First-principles data

| formula | space group | case | experiment | functional | remark | magnetization M [Bohr magnetons per atom] |
|---|---|---|---|---|---|---|
| VTiW2O8 (010) | Imm2 | 10.1 Å thick | - | HSE | - | 0.18 |
| Al4Fe3 | I4/mmm | - | - | LDA+SOC | - | 0.42 |
| Al5CoMn4 (110) | P4/mmm | 5.8 Å thick | - | HSE | - | 1.66 |
| NiCo3 (100) | Pmmn | 11.9 Å thick | - | TM | - | 1.45 |
| GdKS2 (11-20) | R-3m | 8.1 Å thick | - | HSE | - | 1.75 |
| SnFe3 | P63/mmc | - | saturation moment per atom 1.7 μB (single crystal, 2 K, SQUID magnetometry) | r²SCAN | - | 1.89 |
| Ni2PtCo (100) | I-4m2 | 7.2 Å thick | - | HSE | doubtful: the run may have ended in a false, metastable or unconverged electronic or spin state | 1.16 |
| TiMnO4 | P2/c | - | - | r²SCAN | not the ground state | 0.50 |
| Mn4NbZr (10-10) | P-3m1 | 4.2 Å thick | - | HSE | - | 2.45 |
| Ni3Sr2 (10-10) | P-3m1 | 3.5 Å thick | - | HSE03 | - | 0.54 |
| AuCe2P2O | C2/m | - | - | r²SCAN | - | 0.32 |
| ReRbKBr6 | F-43m | - | - | HSE | not the ground state | 0.33 |
| FeLa3C3 (001) | Cmcm | 10.9 Å thick | - | HSE12s | - | 0.32 |
| PtCo4Rh2 | R3m | - | - | GGA-PBEsol | - | 1.15 |
| Cu2Ag2TeO6 | C2/m | - | - | HSEsol | not the ground state | 0.18 |
| TlVF2 (11-20) | R-3m | 8.2 Å thick | - | HSE | - | 0.75 |
| ErRbO2 | R-3m | - | - | GGA-PBEsol | - | 0.75 |
| AuTi | - | slab cut parallel to the (100) plane, thickness ≈ 14 Å, Pt substituted for the outermost Au | - | vdW-DF | doubtful | 0.19 |
| GaCo2Ir (110) | F-43m | 8.2 Å thick | - | HSE12s | - | 1.16 |
| Fe2C (010) | Pbcm | 7.3 Å thick | - | HSE | - | 1.58 |
| PdCo5 | P-3m1 | - | - | optPBE-vdW | - | 1.44 |
| NiAgO2 (100) | C2/m | 5.2 Å thick | - | r²SCAN+rVV10 | - | 0.25 |
| Fe2P2O7 (010) | P21/c | 9.8 Å thick | - | r²SCAN | - | 0.73 |
| Pt2Fe | - | slab cut parallel to the (10-10) plane, thickness ≈ 13 Å | - | GGA-PBEsol | - | 1.30 |